- lutetium oxide fluoride (LuOF) (P4/nmm, tetragonal): PBE formation energy per atom -3.7 eV per atom
- TiSeS (P3m1): HSE06+D3 formation energy per atom -1.4 eV per atom
- barium manganese technetium oxide Ba2MnTcO6 (Fm-3m, cubic): r2SCAN formation energy per atom -2.4 eV per atom
- scandium uranium oxide ScUO4 (I41/amd, tetragonal): PBEsol formation energy per atom -3.4 eV per atom
- intermetallic Co5Pd (P-3m1, trigonal): r2SCAN formation energy per atom 0.1 eV per atom
- intermetallic PtCuAl (P63/mmc, hexagonal): r2SCAN formation energy per atom -0.7 eV per atom
- thorium osmium telluride Th2OsTe (R-3m, rhombohedral): PBE formation energy per atom -0.8 eV per atom
- NiAlSi (P4/nmm): r2SCAN formation energy per atom -0.5 eV per atom
- lithium palladium fluoride Li2PdF6 (P-31m, trigonal): r2SCAN+rVV10 formation energy per atom -2.3 eV per atom
- SmVO4 (I41/a): r2SCAN formation energy per atom -3.3 eV per atom
- intermetallic Fe7Al (Im-3m, cubic): PBE formation energy per atom -0.1 eV per atom
- lanthanum lutetium oxide (LaLuO3) (R3c, rhombohedral): r2SCAN formation energy per atom -3.8 eV per atom
- bismuthyl fluoride (BiOF) (Pbcm, orthorhombic): r2SCAN formation energy per atom -1.9 eV per atom
- calcium platinum nitride Ca2PtN2 (I4/mmm, tetragonal): r2SCAN formation energy per atom -0.9 eV per atom
- K7Gd4Cu4Mo8O40 (P1): r2SCAN formation energy per atom -2.2 eV per atom
- rubidium gold sulfide RbAuS (Cmcm, orthorhombic): HSEsol formation energy per atom -0.8 eV per atom
- europium manganese germanide EuMn2Ge2 (I4/mmm, tetragonal): r2SCAN formation energy per atom -0.6 eV per atom
- cubic zinc thioindate (Fd-3m, cubic): r2SCANh formation energy per atom -0.9 eV per atom
- ZrOSe (P4/nmm): r2SCAN+rVV10 formation energy per atom -2.7 eV per atom
- intermetallic Ta2TcRh (Fm-3m, cubic): r2SCAN formation energy per atom -0.4 eV per atom
- lithium copper niobium oxide LiCuNbO4 (C2/c, monoclinic): r2SCAN formation energy per atom -2.1 eV per atom
- divanadium pentoxide (V2O5) (C2/m, monoclinic): r2SCAN formation energy per atom -2.5 eV per atom [experiment: V2O5 (Pmmn): formation enthalpy -1550 kJ/mol (298 K, Kubaschewski thermochemical tables)]
- nitrosyl bromide (NOBr) (Pnma, orthorhombic): r2SCAN+D4 formation energy per atom 0.1 eV per atom
- Pa3As4 (I-43d): PBEsol formation energy per atom -1.0 eV per atom
- intermetallic CrAu4 (I4/m, tetragonal): r2SCAN formation energy per atom -0.1 eV per atom
- KMnF4 (R-3): r2SCAN+U formation energy per atom -2.9 eV per atom
- SrGeF6 (Pna21): r2SCAN formation energy per atom -3.3 eV per atom
- Cu3Au-type Ni3In: r2SCAN formation energy per atom 0.0 eV per atom [experiment: Ni3In (P63/mmc): formation enthalpy -46.93 kJ/mol (298.15 K, experimental value quoted from Schmid)]
- intermetallic HfAuIn (F-43m, cubic): r2SCAN formation energy per atom -0.5 eV per atom
- potassium scandium oxide KScO2 (I-42d, tetragonal): r2SCAN formation energy per atom -2.9 eV per atom
- Zr2Te3I (P-3m1): r2SCAN+rVV10 formation energy per atom -1.0 eV per atom
- PdPS (C2/c): PBE formation energy per atom -0.5 eV per atom